Calculated properties

Compound & Symmetry & lab value & Functional & Result \\
\hline
tetragonal Ba2FGaO3 & P4/nmm, no. 129 & - & DFT-r2SCAN & gap slope with pressure 79.0 meV/GPa; theoretical gap slope with log volume -7.39 eV; theoretical least direct gap slope with log volume -6.82 eV; hydrostatic bulk modulus 93.6 GPa \\
K2RuBr6 & C2/m & - & r²SCAN+rVV10 & gap slope with pressure -27.3 meV/GPa; theoretical gap slope with log volume 0.51 eV; theoretical least direct gap slope with log volume 0.48 eV; log moment slope with log volume 0.26; hydrostatic bulk modulus 18.7 GPa \\
triclinic GaSSe & P1, no. 1 & - & r²SCAN+rVV10 & gap slope with pressure 71.9 meV/GPa; theoretical gap slope with log volume -1.75 eV; theoretical least direct gap slope with log volume -1.76 eV; hydrostatic bulk modulus 24.3 GPa \\
Cs2RhF6 & I4/mmm & - & DFT-r2SCAN & gap slope with pressure -32.1 meV/GPa; theoretical gap slope with log volume 0.57 eV; theoretical least direct gap slope with log volume 0.41 eV; log moment slope with log volume 0.01; hydrostatic bulk modulus 17.7 GPa \\
monoclinic GeO3Sr & P21/c, no. 14 & GeO3Sr (Pm-3m): bulk modulus 203 GPa (powder, synchrotron X-ray diffraction at 22-55 GPa) & DFT-r2SCAN & gap slope with pressure 55.3 meV/GPa; theoretical gap slope with log volume -3.37 eV; theoretical least direct gap slope with log volume -3.37 eV; hydrostatic bulk modulus 60.9 GPa \\
olivine MgMnO4Si & - & - & r²SCAN+U & gap slope with pressure 3.1 meV/GPa; theoretical gap slope with log volume -0.39 eV; theoretical least direct gap slope with log volume -0.24 eV; log moment slope with log volume 0.06; hydrostatic bulk modulus 127 GPa \\
gamma-Ca3O8P2 & - & bulk modulus 100.2 GPa (powder, 300 K, synchrotron XRD in diamond-anvil cell to 40 GPa) & DFT-r2SCAN & gap slope with pressure 32.0 meV/GPa; theoretical gap slope with log volume -3.59 eV; theoretical least direct gap slope with log volume -3.59 eV; hydrostatic bulk modulus 112 GPa \\
monoclinic CoO6SrTe & C2, no. 5 & - & r²SCAN+U & gap slope with pressure -9.3 meV/GPa; theoretical gap slope with log volume 0.95 eV; theoretical least direct gap slope with log volume 0.95 eV; log moment slope with log volume 0.76; hydrostatic bulk modulus 102 GPa \\
monoclinic KO8V3 & P21/m, no. 11 & - & DFT-r2SCAN & gap slope with pressure 15.2 meV/GPa; theoretical gap slope with log volume -0.37 eV; theoretical least direct gap slope with log volume -0.19 eV; hydrostatic bulk modulus 24.5 GPa \\
triclinic As2Se3 & P-1, no. 2 & As2Se3 (amorphous): bulk modulus 14.37 GPa (298 K, adiabatic); As2Se3 (phase not stated): pressure slope of the gap -100 meV/GPa (single crystal, 80 K, shift of optical absorption edge) & r²SCAN+rVV10 & gap slope with pressure -174 meV/GPa; theoretical gap slope with log volume 2.71 eV; theoretical least direct gap slope with log volume 2.40 eV; hydrostatic bulk modulus 15.5 GPa \\
HfP2O6F2 & P-3m1 & - & r²SCAN+rVV10 & gap slope with pressure -33.5 meV/GPa; theoretical gap slope with log volume 0.59 eV; theoretical least direct gap slope with log volume 0.59 eV; hydrostatic bulk modulus 17.6 GPa \\
cubic AlLa2O6Rh & Fm-3m, no. 225 & - & DFT-r2SCAN & gap slope with pressure 19.8 meV/GPa; theoretical gap slope with log volume -4.14 eV; theoretical least direct gap slope with log volume -4.14 eV; hydrostatic bulk modulus 209 GPa \\
monoclinic GdKO12P4 & P21, no. 4 & - & DFT-r2SCAN & gap slope with pressure 111 meV/GPa; theoretical gap slope with log volume -5.75 eV; theoretical least direct gap slope with log volume -5.70 eV; log moment slope with log volume 0.00; hydrostatic bulk modulus 51.9 GPa \\
Bi(HSeO3)(SeO3) & Cc & - & r²SCAN+rVV10 & gap slope with pressure -71.9 meV/GPa; theoretical gap slope with log volume 1.75 eV; theoretical least direct gap slope with log volume 1.49 eV; hydrostatic bulk modulus 24.4 GPa \\
rhombohedral MgSe & R3m, no. 160 & MgSe (Fm-3m): bulk modulus 62.8 GPa (powder, energy-dispersive X-ray diffraction under pressure) & r²SCAN+rVV10 & gap slope with pressure 91.9 meV/GPa; theoretical gap slope with log volume -4.67 eV; theoretical least direct gap slope with log volume -4.67 eV; hydrostatic bulk modulus 50.9 GPa \\
trigonal F6GePd & P-31c, no. 163 & - & DFT-r2SCAN & gap slope with pressure 21.6 meV/GPa; theoretical gap slope with log volume -1.11 eV; theoretical least direct gap slope with log volume -1.43 eV; log moment slope with log volume -0.06; hydrostatic bulk modulus 51.5 GPa \\
rhombohedral InO6Y3 & R-3, no. 148 & - & DFT-r2SCAN & gap slope with pressure 38.4 meV/GPa; theoretical gap slope with log volume -5.85 eV; theoretical least direct gap slope with log volume -5.81 eV; hydrostatic bulk modulus 153 GPa \\
Mg2MnTeO6 & R3 & - & r²SCAN+U & gap slope with pressure 0.3 meV/GPa; theoretical gap slope with log volume -0.04 eV; theoretical least direct gap slope with log volume -0.04 eV; log moment slope with log volume 0.04; hydrostatic bulk modulus 149 GPa \\
monoclinic ordered Mg0.5Cd0.5Se & Cm, no. 8 & - & r²SCAN+rVV10 & gap slope with pressure 63.5 meV/GPa; theoretical gap slope with log volume -3.31 eV; theoretical least direct gap slope with log volume -3.31 eV; hydrostatic bulk modulus 52.1 GPa \\
SrCo2F6 & P-31m & - & r²SCAN+U & gap slope with pressure -10.1 meV/GPa; theoretical gap slope with log volume 0.75 eV; theoretical least direct gap slope with log volume 0.75 eV; log moment slope with log volume 0.00; hydrostatic bulk modulus 73.9 GPa \\
triclinic Cl2Fe5O18Te6 & P1, no. 1 & - & r²SCAN+U+rVV10 & gap slope with pressure 2.7 meV/GPa; theoretical gap slope with log volume -0.15 eV; theoretical least direct gap slope with log volume -0.09 eV; log moment slope with log volume 0.03; hydrostatic bulk modulus 58.0 GPa \\
ZnTiNb2O8 & P2 & - & DFT-r2SCAN & gap slope with pressure 2.4 meV/GPa; theoretical gap slope with log volume -0.41 eV; theoretical least direct gap slope with log volume -0.90 eV; hydrostatic bulk modulus 172 GPa \\
monoclinic C12H8Ca2O6 & P21/c, no. 14 & - & r²SCAN+rVV10 & gap slope with pressure -38.8 meV/GPa; theoretical gap slope with log volume 1.19 eV; theoretical least direct gap slope with log volume 0.93 eV; hydrostatic bulk modulus 30.8 GPa \\
inverse spinel Ga2MgO4 & P4122, no. 91 & Ga2MgO4 (spinel, Fd-3m): bulk modulus 192 GPa (single crystal, 298 K, calculated from measured stiffnesses) & DFT-r2SCAN & gap slope with pressure 43.4 meV/GPa; theoretical gap slope with log volume -8.58 eV; theoretical least direct gap slope with log volume -8.75 eV; hydrostatic bulk modulus 198 GPa \\